## V2Se5 (Cmmm)
DFT (PBE) results
maximum local spin moment: 0.767 Bohr magnetons

## LiTi<sub>2</sub>Cr<sub>6</sub>O<sub>13</sub> (R-3, #148)
PBE+U results
maximum local spin moment: 3.100 Bohr magnetons

## MnNi2Cu (Cmmm), +1% uniaxial strain along [100]
DFT (LDA) results
maximum local spin moment: 2.623 Bohr magnetons
strain energy E<sub>s</sub>: 0.714 meV/atom
uniaxial stress (+ tensile, − compressive): 2.113 GPa

## Ni (Fm-3m), spins alternating (111) planes
DFT (PBE) results
maximum local spin moment: 0.269 Bohr magnetons
energy with respect to the ferromagnetically initialized state: 54.59 meV per Ni atom
measured: Ni (fcc, Fm-3m): ordered moment 0.6 μB (for Ni, 0 K, neutron diffraction)

## FeCl<sub>2</sub> (C2/m, #12)
WC results
remark: not the ground state
maximum local spin moment: 3.464 Bohr magnetons
measured: FeCl2 (hexagonal, R-3m): ordered moment 4.4 μB (for Fe, neutron diffraction)

## CdMnSe<sub>2</sub> (C2/m, #12), +0.5% (010) biaxial strain
DFT (PBEsol) results
maximum local spin moment: 4.142 Bohr magnetons
strain energy E<sub>s</sub>: 0.321 meV/atom
average in-plane stress (σ<sub>xx</sub> + σ<sub>yy</sub>)/2 (tensile > 0): 0.578 GPa

## Ruddlesden–Popper Sr<sub>2</sub>FeO<sub>3</sub>F, +1% (001) biaxial strain
hybrid DFT (HSE06) results
maximum local spin moment: 4.172 Bohr magnetons

## spinel MgFe<sub>2</sub>O<sub>4</sub>
DFT (r2SCAN) results
remark: not the ground state
maximum local spin moment: 4.147 Bohr magnetons
measured: ordered moment 2.48 μB (spinel, for Fe, Fe3+ on octahedral B site, 14 mol% Mg on A sites, neutron diffraction)

## TiFeCl<sub>6</sub> (R3, #146)
rVV10 results
maximum local spin moment: 3.495 Bohr magnetons

## NaCoNbO<sub>4</sub> (P4<sub>3</sub>22, #95)
PBE+U results
maximum local spin moment: 2.710 Bohr magnetons

## Ba<sub>3</sub>Mn<sub>4</sub>Bi<sub>6</sub>Sb<sub>2</sub> (Pbam, #55)
DFT (PBE) results
maximum local spin moment: 3.530 Bohr magnetons

## tau-boride Nb<sub>2</sub>Co<sub>21</sub>B<sub>6</sub>
DFT (PBE) results
maximum local spin moment: 1.600 Bohr magnetons

## YMnGe (Pnma)
DFT (PBE) results
maximum local spin moment: 3.240 Bohr magnetons

## NaMnAs (P4/nmm)
LDA+U results
maximum local spin moment: 4.230 Bohr magnetons
measured: ordered moment 4 μB (tetragonal Cu2Sb-type, powder, for Mn, neutron diffraction)

## NiZnSiO<sub>4</sub> (Pnma, #62)
DFT (r2SCAN) results
maximum local spin moment: 1.700 Bohr magnetons

## SrCo<sub>2</sub>Cr<sub>2</sub>O<sub>8</sub> (R-3, #148)
PBE+U results
maximum local spin moment: 3.100 Bohr magnetons

## Na<sub>2</sub>SrV<sub>2</sub>O<sub>7</sub> (I4/mmm, #139)
PBE+U results
maximum local spin moment: 0.000 Bohr magnetons

## LaMnSi2O7 (Cmme)
DFT (r2SCAN) results
maximum local spin moment: 3.740 Bohr magnetons

## Sr<sub>3</sub>MnTaO<sub>7</sub> (Aea2, #41)
PBE+U results
maximum local spin moment: 3.900 Bohr magnetons

## BaGd<sub>2</sub>PtO<sub>5</sub> (P4/mbm, #127)
PBE+U results
maximum local spin moment: 6.840 Bohr magnetons

## MnNiCl4, sheet, on the lattice of CdNiCl4
r2SCAN+rVV10 results
maximum local spin moment: 4.449 Bohr magnetons

## LaFeRhGe<sub>4</sub> (Pnma, #62)
DFT (PBE) results
maximum local spin moment: 0.890 Bohr magnetons

## GeMn<sub>3</sub>CoO<sub>7</sub> (P6<sub>3</sub>, #173)
DFT (r2SCAN) results
maximum local spin moment: 4.350 Bohr magnetons

## NiCO<sub>3</sub> (R-3c, #167)
PBE+U results
maximum local spin moment: 1.800 Bohr magnetons
measured: ordered moment 1.9 μB (for Ni, at 4.5 K, by neutron diffraction, on a powder)